vacancy-ordered double perovskite rubidium hexachlorostannate(IV), ε_[110] = -1.5%, uniaxial | DFT-PBEsol | cell volume per atom: 28 A^3/atom; vs measured: unstrained Rb2SnCl6 (Fm-3m): volume = 28.94 Å³/atom (diffraction)
Ni<sub>2</sub>PdSi<sub>3</sub> [P4mm], ε_[100] = +2%, uniaxial | DFT (LDA) | computed bandgap energy: 0.0 eV
fcc Ir [Fm-3m] | vdW-DF2 | c<sub>44</sub>: 178.8 GPa | Poisson's ratio ν<sub>H</sub> in the Hill approximation: 0.249 | longitudinal wave velocity of the polycrystalline aggregate: 4.668 km/s | transverse acoustic velocity v<sub>T</sub> in polycrystalline form: 2.698 km/s | θ<sub>D</sub> from elastic constants: 356.0 K; vs measured: C44 = 256 GPa (single crystal, 300 K), Poisson's ratio = 0.26, longitudinal speed of sound = 5.38 km/s (298 K), transverse speed of sound = 3.145 km/s (298 K, quasi-isotropic), Debye temperature = 420 K (cubic)
thallous chloride (TlCl) [Fm-3m], +1.5% [110]/[001] shear strain | DFT (LDA) | computed direct gap E<sub>g</sub>,dir: 2.282 eV; vs measured: unstrained TlCl (CsCl structure, Pm-3m): smallest direct gap = 3.41 eV (4.2 K, X6+ to X6-)
RhHfGe [P-62m], -1.5% biaxial strain parallel to (10-10) | DFT-r2SCAN | density of states within about 0.2 eV of the Fermi energy: 0.604 states/eV per atom | E<sub>strain</sub>: 7.106 meV/atom | avg. in-plane stress (+ = tension): -4.668 GPa
PtSe2, sheet | DFT-r2SCAN | computed bandgap energy: 1.6 eV
K2HgO2 [I4/mmm], -3% biaxial strain in the (110) plane | HSE06@PBE | computed bandgap energy: 3.5 eV
Ta<sub>5</sub>ZrC<sub>6</sub> [P2/m] | DFT-PBEsol | lattice constant a: 5.480 Å | b lattice parameter: 3.166 Å | lattice parameter c: 7.756 Å | volumetric mass density: 13.18 g/cm³ | mean distance to the closest neighbouring atom: 2.223 Å | cell angle beta (conventional cell): 90.05 degrees